First-principles data

Experiment gives unstrained CaBeF4 (I41/amd) a refractive index of 1.388 (at 589 nm, least principal value). We ran DFT-PBEsol on calcium fluoroberyllate (CaBeF4) in I41/a (shear strain of +3.6% between the [110] and [001] directions) and found that its lowest zone-centre optic mode frequency (negative when imaginary) is 139.5 cm-1, its average ε∞ is 2.255 and its long-wavelength refractive index n∞ averaged over polarisation directions is 1.502.
When SICl in P1 (lattice parameters set to SeICl values) is calculated with SevenNet-l3i5+D3(BJ) (machine-learned potential), the lowest zone-centre optic mode frequency (negative when imaginary) is 34.92 cm-1.
When MgPb2Zn2Se5 in I-4m2 is calculated with HISS, the lowest zone-centre optic mode frequency (negative when imaginary) is -40.78 cm-1.
We ran DFT-r2SCAN on MnZn12 in Im-3 (lattice parameters set to MnAl12 values) (remark: doubtful) and found that its lowest zone-centre optic mode frequency (negative when imaginary) is 48.00 cm-1.
When Bi2TlO4F in C2/m is calculated with DFT-r2SCAN, the lowest zone-centre optic mode frequency (negative when imaginary) is 50.73 cm-1, the average ε∞ is 5.913 and the long-wavelength refractive index n∞ averaged over polarisation directions is 2.432.
When CoNi5 in P4/mmm is calculated with MACE-MPA-0 (machine-learned potential), the lowest zone-centre optic mode frequency (negative when imaginary) is 111.4 cm-1.
When SrThF6 in R-3 is calculated with SG4, the lowest zone-centre optic mode frequency (negative when imaginary) is 39.55 cm-1.
We ran PET-OMat-S (machine-learned potential) on zinc-blende BeS in F-43m (-2% uniaxial strain along [001]) and found that its lowest zone-centre optic mode frequency (negative when imaginary) is 562.6 cm-1.
When NbNi2Cu in P4/mmm is calculated with PET-OMat-S (machine-learned potential), the lowest zone-centre optic mode frequency (negative when imaginary) is -109.3 cm-1.
In the lab, unstrained SrCl2 (Fm-3m) shows a thermal conductivity of 2.2074 W/(m K) (ceramic, 299.01 K, 99% dense, hot pressed with 3 vol% TiO2, corrected for radiation and TiO2, radial heat flow) and a thermal conductivity of 2.3 W/(m K) (300 K). We ran DFT-r2SCAN on fluorite-type strontium chloride ((111)-plane biaxial strain: -1.2%) and found that its lowest zone-centre optic mode frequency (negative when imaginary) is 135.7 cm-1, its average κL at 300 K is 2.995 W/mK, its lattice contribution to the thermal conductivity normal to the c axis at 300 K is 3.031 W/mK, its lattice thermal conductivity κL along c at 300 K is 2.925 W/mK and its average κL at 300 K (isotopically pure) is 3.018 W/mK.
When Cu4As in I4/m is calculated with PET-OMAD-S (machine-learned potential), the lowest zone-centre optic mode frequency (negative when imaginary) is 108.5 cm-1.
We ran DFT-PBEsol on MoNi in P4/mmm (lattice parameters set to MoIr values) and found that its lowest zone-centre optic mode frequency (negative when imaginary) is 132.3 cm-1.